{"compound": "zinc blende BeTe", "system": "-1.5% uniaxial strain along [001]", "method": "GFN1-xTB (tight binding)", "V/N [Å^3/atom]": 21.3}
{"compound": "La₂ScSnN", "space_group": "P4/mmm", "system": "on the lattice of La2YSnN", "method": "HSE06", "computed electronic band gap [eV]": 0.00}
{"compound": "Li2SiSSe2", "space_group": "Cmc21", "system": "on the lattice of Li2GeSSe2", "method": "PBEsol", "computed lowest direct band-gap energy E_dir [eV]": 2.436}
{"compound": "YNi₃Au₂", "space_group": "P6/mmm", "method": "SevenNet-l3i5 (machine-learned potential)", "min. optical phonon freq. at Γ (imag. as negative) [cm-1]": -30.72}
{"compound": "Ag₂Pb₂BrCl₅", "space_group": "Cm", "method": "PET-MAD-S 1.6 (machine-learned potential)", "K_0 [GPa]": 20}
{"compound": "LiPd₂Sn", "space_group": "Fm-3m", "system": "on the lattice of ZrPd2Sn", "method": "LDA", "remark": "without LO-TO splitting", "highest phonon wavenumber at q = 0 (without LO–TO splitting) [cm-1]": 285}
{"compound": "ScSb", "space_group": "P6₃/mmc", "method": "r2SCAN", "ρ(300 K) [μΩ-cm]": 22.3}
{"compound": "Mg₃S₂Se", "space_group": "Immm", "method": "r2SCAN", "lattice constant a [angstrom]": 3.740, "cell length b [angstrom]": 5.301, "cell parameter along the c axis [angstrom]": 11.23, "ρ [g/cc]": 3.221, "average nearest-neighbor distance ⟨d_NN⟩ [angstrom]": 2.606}
{"compound": "CsLi3Br4", "space_group": "Pm-3m", "method": "PBEsol", "Debye temperature Θ_D from the average sound velocity [K]": 177.7}
{"compound": "TaVMoS₆", "space_group": "P3m1", "method": "r2SCAN+D3(BJ)", "remark": "doubtful", "heat of formation [eV atom⁻¹]": -1.14}
{"compound": "H₄GeNCl₃", "space_group": "R3", "method": "MACE-MPA-0+D3(BJ) (machine-learned potential)", "V/N [Å^3/atom]": 18.0}
{"compound": "CsLiTe", "space_group": "P4/nmm", "method": "GW (G0W0@PBE)", "computed electronic band gap [eV]": 3.49}
{"compound": "SrMgNiGa", "space_group": "R3m", "method": "MACE-MPA-0 (machine-learned potential)", "V/N [Å^3/atom]": 24.1}
{"compound": "MgZn₃Te₄", "space_group": "P-43m", "system": "+3% biaxial strain in the (110) plane", "method": "evGW0@r2SCAN", "computed lowest direct band-gap energy E_dir [eV]": 2.274, "lab value": "unstrained MgZn3Te4 (alloy, F-43m): band gap 2.4 eV (UV-vis-NIR transmittance)"}
{"compound": "Ru₃Zn", "space_group": "P-6m2", "system": "+2% biaxial strain in the (10-10) plane", "method": "HSE06", "remark": "without LO-TO splitting", "highest phonon wavenumber at q = 0 (without LO–TO splitting) [cm-1]": 264}
{"compound": "KF", "space_group": "Fm-3m", "system": "+1.6% biaxial strain in the (111) plane", "method": "HSE06", "computed lowest direct band-gap energy E_dir [eV]": 7.967, "energy difference ΔE with respect to the unstrained lattice [meV atom⁻¹]": 1.322, "mean in-plane normal stress in the tension-positive convention [GPa]": 0.807, "lab value": "unstrained KF (NaCl structure, Fm-3m): band gap 11.0 eV (approximate value)"}